Within PBEsol+SOC, RhNi₇ [Fm3̄m, cubic] is found to have an electronic DOS in a window of about ±0.2 eV centered on the Fermi energy of 1.739 states/eV per atom, a maximum local spin moment of 0.754 Bohr magnetons and a largest orbital moment magnitude on any atom of 0.062 Bohr magnetons.
BiGaCl₆ [R3̄, rhombohedral] was studied in GLLB-SC, where its theoretical minimum direct band gap equals 4.387 eV.
HfVSb [I4/mmm, tetragonal] was studied in HSE06, where its electronic DOS in a window of about ±0.2 eV centered on the Fermi energy equals 0.371 states/eV per atom.
CsYHgSe₃ [Cmcm, orthorhombic] (uniaxially strained by +1.5% along [010], zero transverse strain) was studied in vdW-DF-C09, where its average electron effective mass equals 0.22 mₑ.
NaAlSe₂ [I4̄2d, tetragonal] (-1.6% [110] uniaxial strain) was studied in PET-OMat-S+D3(BJ) (machine-learned potential) (remark: doubtful: it relaxed to a cell whose proportions differ from the given one's by over 8%), where its volume equals 25.0 A^3/atom. In experiments on unstrained NaAlSe2 (C2/c), the volume is 24.88 Å³/atom (diffraction).
LaNiO₆I [P312, trigonal] was studied in mBEEF, where its ΔEf equals -1.77 eV/atom.
ordered SrMg₀.₂₅Zn₀.₇₅Ge [C2/c, monoclinic] was studied in r2SCAN, where its volume equals 25.2 A^3/atom.
Within r2SCAN, Ba₂C₂I [C2/c, monoclinic] is found to have a theoretical bandgap energy of 0.00 eV.
KPH [P1] was studied in HSE06, where its theoretical minimum direct band gap equals 2.863 eV, its GH equals 5.14 GPa, its Hill Young's modulus EH equals 13.49 GPa, its νH equals 0.313, its longitudinal wave velocity of the polycrystalline aggregate equals 3.529 km/s and its transverse elastic wave velocity in the polycrystal equals 1.841 km/s.
Fe₃Si₂ [R3̄m, rhombohedral] (ε_biax = -2.25% in the (0001) plane, all other strains zero) was studied in r2SCAN, where its net magnetization equals 1.18 Bohr magnetons per atom.
Within TASK, KFeAlH₆ [P312, trigonal] (remark: doubtful) is found to have a hole effective mass (harmonic mean over directions) of 8.249 mₑ.
Within rSCAN, SrNiCuSi [R3m, rhombohedral] is found to have an electronic DOS in a window of about ±0.2 eV centered on the Fermi energy of 0.429 states/eV per atom and a mean carrier speed at the Fermi energy of 5.810 10⁵ m/s.
Within rVV10, C17H22O5S [P1] (at 6 GPa) is found to have a maximum first-shell bond length around sulfur of 1.835 Å and a relative volume variation of -18.29 %.
Within r2SCAN, Mg₂VO₃ [Immm, orthorhombic] (+1% [010] uniaxial strain) is found to have a net magnetization of 0.00 Bohr magnetons per atom.
Within HSE06, Pb₂CdSnTe₄ [R3m, rhombohedral] (under 1.5 GPa pressure) is found to have a volume of 31.2 A^3/atom.
Fe₃Ir₄Si [I4/mmm, tetragonal] was studied in PBEsol (remark: not the ground state), where its incompressibility equals 246 GPa.
WCoPt₂ [I4/mmm, tetragonal] (without spin polarization) was studied in SOGGA11 (remark: doubtful: it includes the strain energy of another functional's geometry), where its energy relative to the ferromagnetically initialized state equals 6.83 meV per Co atom.
Within PET-MAD-S 1.6 (machine-learned potential), WMoRu₅Ag [Amm2, orthorhombic] (remark: without LO-TO splitting) is found to have a maximum zone-center phonon frequency (no LO-TO splitting) of 249 cm-1.
AgNi2IO6 [R3] was studied in PET-OMat-S (machine-learned potential) (remark: not the ground state), where its incompressibility equals 119 GPa.
Within PBEsol, Ca₂IrRhZn₄ [Amm2, orthorhombic] is found to have a ΔEf of -0.34 eV/atom.
Within r2SCAN, CdMnTe₂ [Cm, monoclinic] (biaxially strained by +1% in the (001) plane) is found to have a maximum first-shell bond length around tellurium of 2.845 Å and a strain perpendicular to the (001) plane of -0.938 %.
Within optB86b-vdW, La₂Pd₄Al₃Si [P4̄m2, tetragonal] (biaxially strained by +2.4% in the (100) plane) is found to have a theoretical bandgap energy of 0.00 eV.
Na₂CuCl₃ [I4/mmm, tetragonal] was studied in MACE-MPA-0 (machine-learned potential), where its volume equals 20.9 A^3/atom.
Within LDA, FePt [R3̄m, rhombohedral] is found to have a volume of 13.1 A^3/atom. As measured, FePt (P4/mmm) has a volume of 13.80 Å³/atom (diffraction).
Within AM05, PdPtSi₂ [P4mm, tetragonal] is found to have a volume of 14.0 A^3/atom.
GeBr₃ [R3̄, rhombohedral] (in the SiBr₃ lattice) was studied in r2SCANh, where its theoretical minimum direct band gap equals 3.869 eV.
Within LDA, Ti₂Ni₇ [C2/m, monoclinic] is found to have an electronic DOS in a window of about ±0.2 eV centered on the Fermi energy of 0.979 states/eV per atom.
BiS [P3̄m1, trigonal] was studied in rev-vdW-DF2 (remark: doubtful), where its electronic DOS in a window of about ±0.4 eV centered on the Fermi energy equals 0.163 states/eV per atom.
FeCo₄Mn [P6/mmm, hexagonal] was studied in LDA+SOC (remark: doubtful), where its net magnetization equals 0.57 Bohr magnetons per atom.
Within r2SCAN+D3(BJ), C₅H₁₂N₂S [P2₁/c, monoclinic] (under 0.5 GPa pressure) is found to have a hole effective mass (harmonic mean over directions) of 3.136 mₑ.
Within LDA, AlGeP [P3m1, trigonal] is found to have an average electron effective mass of 0.34 mₑ.
InTlF₆ [R3̄, rhombohedral] (in the InRhF₆ lattice) was studied in mBEEF (remark: doubtful), where its hole effective mass (harmonic mean over directions) equals 2.101 mₑ.